DFT results

* B19 TiPt: r²SCAN mean atomic volume 15 Å^3/atom [lab value: TiPt (Pm-3m): volume 16.26 Å³/atom (diffraction)]
* trigonal NiCu2In3 [P3m1, #156], in the NiAg2In3 lattice: v2-sregTM theoretical E_gap 0.0 eV
* rhombohedral LiCa2AgCl6 [R3, #146], at 0.5 GPa: N12 (remark: doubtful) directionally averaged hole effective mass (harmonic mean) 3.582 m_0
* HfTaCoSi2 [I-4m2]: GGA-PBEsol formation energy from the elements -0.4 eV atom⁻¹
* tetragonal BaAuSeF [P4/nmm, #129]: GGA-PBEsol lowest optical phonon frequency at Γ (imaginary shown as negative) -56.60 cm^-1
* orthorhombic Nb2WCo4Cu [Pmmm, #47]: r²SCAN mass density 10.90 g/cm3, average nearest-neighbour interatomic distance 2.555 Å, a 3.666 Å, unit cell dimension b 3.673 Å, lattice constant c 7.566 Å, average distance from the Cu site to its 12 nearest neighbors 2.680 Å
* SrCu2O3 [Cmmm]: HSE average DOS within approximately ±0.2 eV of the Fermi level 0.216 states/eV per atom
* parkerite-type Pd3Bi2Se2, +0.75% axial strain in the [001] direction: vdW-DF mean atomic volume 24 Å^3/atom
* monoclinic Sr2Sn3O8 [C2/m, #12]: RPA@r²SCAN formation energy from the elements -2.4 eV atom⁻¹
* HfZrS2Se2 [Cm]: rVV10 mean atomic volume 24 Å^3/atom
* C20H10N2 [P-1], at 2 GPa: TASK (remark: doubtful) directionally averaged hole effective mass (harmonic mean) 2.329 m_0
* LaSeF [P63/mmc], -1% biaxial strain in the (0001) plane: GGA-PBEsol strain energy 3.036 meV atom⁻¹, average in-plane stress (tensile positive) -2.271 GPa
* tetragonal Ba6InAu [I4/mmm, #139]: PET-MAD-S 1.6 (machine-learned potential) compression modulus 12 GPa
* monoclinic Lu2Mo2C3 [C2/m, #12], ε_biax = -0.75% in the (001) plane: SCAN theoretical E_gap 0.0 eV
* monoclinic InGa6P4Sb3 [Cm, #8], +0.5% axial strain in the [010] direction: r²SCAN median energy of optical transitions 3.816 eV, strain energy 0.164 meV atom⁻¹, σ (uniaxial, tension positive) 0.523 GPa
* tetragonal Ti2ReIr2CoAl2 [P-4m2, #115]: MACE-MPA-0 (machine-learned potential) compression modulus 244 GPa
* triclinic C22H24S2 [P-1, #2], at 2 GPa: HSE06+D3 theoretical lowest direct bandgap 3.363 eV
* rhombohedral Mg2Mn2S3Se [R3m, #160]: PET-OMat-S (machine-learned potential) (remark: not the ground state) mean atomic volume 23 Å^3/atom
* IrCo4Al5 [P4/mmm]: GGA-PBEsol formation energy from the elements -0.7 eV atom⁻¹
* rutile VO2 [P42/mnm], spins up-up-down-down: GGA-PBEsol magnetic moment 0.0 Bohr magnetons per atom
* tetragonal Ti4C5 [I4/m, #87]: r²SCAN average DOS within approximately ±0.2 eV of the Fermi level 0.352 states/eV per atom
* rhombohedral LaYSbBi [R3m, #160], +2% axial strain in the [11-20] direction: GGA-PBEsol theoretical E_gap 0.0 eV
* tetragonal Ti8Ir3Ag [P4/mmm, #123]: r²SCAN average DOS within approximately ±0.4 eV of the Fermi level 0.493 states/eV per atom
* orthorhombic TaNb3S8 [Imm2, #44], at 1.5 GPa: r²SCAN+D3(BJ) mean atomic volume 19 Å^3/atom